First-principles data

Q: What does DFT-PBEsol give for GdScS3 [Pnma]?
A: The local spin moment on Gd is 6.88 μ_B.

Task: estimate the r2SCAN+D3 result for cubic Gd3Ga5O12 [#230].
Answer: local spin moment on Gd 6.88 μ_B

Task: estimate the revPBE result for GdFeO3 [Pnma].
Answer: local spin moment on Gd 6.80 μ_B and local spin moment on Fe 3.60 μ_B

Task: estimate the DFT-PBE result for cubic Laves phase GdRh2.
Answer: local spin moment on Gd 6.99 μ_B

Task: estimate the HSEsol result for cubic GdB6 [#221].
Answer: local spin moment on Gd 7.05 μ_B
In the lab, GdB6 (Pm-3m) shows an ordered moment of 6.9 μB (for Gd, neutron diffraction).

Task: estimate the optB86b-vdW result for GdC2 [I4/mmm].
Answer: local spin moment on Gd 6.82 μ_B

Task: estimate the HSE06+D3 result for tetragonal GdRh2Si2 [#139].
Answer: local spin moment on Gd 7.14 μ_B

Task: estimate the LAK result for hexagonal GdAgGe [#189].
Answer: local spin moment on Gd 7.11 μ_B

Q: What does PBE+D3 give for GdN [Fm-3m]?
A: The local spin moment on Gd is 6.86 μ_B.
Experimentally, GdN (Fm-3m) has an ordered moment of 7 μB (film, 79.4 nm, for Gd, SQUID saturation magnetisation).

Q: What does vdW-DF3-opt2 give for orthorhombic GdNi [#63]?
A: The local spin moment on Gd is 6.97 μ_B and the local spin moment on Ni is 0.03 μ_B.
Experiment gives GdNi (Cmcm) an ordered moment of 0.12 μB (for Ni, roughly, spin and orbital parts together, opposite to the Gd moments, at 25 K, by x-ray magnetic circular dichroism, on a polycrystal).

Q: What does HSE06+D3 give for cubic GdIn3 [#221]?
A: The local spin moment on Gd is 7.18 μ_B.

Task: estimate the rev-vdW-DF2 result for scheelite LiGdF4.
Answer: local spin moment on Gd 6.83 μ_B

Task: estimate the DFT-PBEsol result for cubic Laves phase GdAl2.
Answer: local spin moment on Gd 7.16 μ_B

Task: estimate the DFT-HSE06 result for tetragonal GdVO4 [#141].
Answer: local spin moment on Gd 6.89 μ_B

Q: What does vdW-DF-cx give for cubic Gd2O3?
A: The local spin moment on Gd is 6.79 μ_B.

Task: estimate the BLYP result for orthorhombic Gd4GaSbS9 [#41].
Answer: local spin moment on Gd 6.88 μ_B

Q: What does optB88-vdW give for orthorhombic GdMnO3 [#62]?
A: The local spin moment on Gd is 6.77 μ_B and the local spin moment on Mn is 3.24 μ_B.

Task: estimate the revPBE result for orthorhombic CsGdHgSe3 [#63].
Answer: local spin moment on Gd 6.89 μ_B

Task: estimate the BLYP result for hexagonal Laves phase GdRu2.
Answer: local spin moment on Gd 6.97 μ_B and local spin moment on Ru 0.14 μ_B

Q: What does DFT (LDA) give for monoclinic Gd(NO3)(OH)2 [#4]?
A: The local spin moment on Gd is 6.80 μ_B.

Task: estimate the HSEsol result for orthorhombic GdSi [#62].
Answer: local spin moment on Gd 7.18 μ_B

Q: What does B3LYP give for C15 GdPt2?
A: The local spin moment on Gd is 7.08 μ_B.

Task: estimate the revPBE result for hexagonal Gd5Si3 [#193].
Answer: local spin moment on Gd 7.19 μ_B

Task: estimate the PBE0 result for orthorhombic Ba2GdInSe5 [#36].
Answer: local spin moment on Gd 7.00 μ_B

Q: What does DFT-HSE06 give for GdIr2 [Fd-3m]?
A: The local spin moment on Gd is 7.13 μ_B.

Q: What does revPBE+D3 give for Ba2GdNbO6 [I4/m]?
A: The local spin moment on Gd is 6.77 μ_B.

Q: What does revPBE+D3 give for orthorhombic CsGdZnTe3 [#63]?
A: The local spin moment on Gd is 6.90 μ_B.

Task: estimate the vdW-DF2 result for Ca4GdO(BO3)3 [Cm].
Answer: local spin moment on Gd 6.79 μ_B

Task: estimate the DFT-PBE result for Ba2GdInTe5 [Cmc21].
Answer: local spin moment on Gd 6.90 μ_B

Task: estimate the PBE0 result for monoclinic K3GdF6 [#14].
Answer: local spin moment on Gd 6.84 μ_B

Q: What does vdW-DF-cx give for monoclinic GdCd4O(BO3)3 [#8]?
A: The local spin moment on Gd is 6.78 μ_B.

Task: estimate the B3LYP result for C15 GdFe2 [Fd-3m].
Answer: local spin moment on Gd 7.70 μ_B and local spin moment on Fe 2.80 μ_B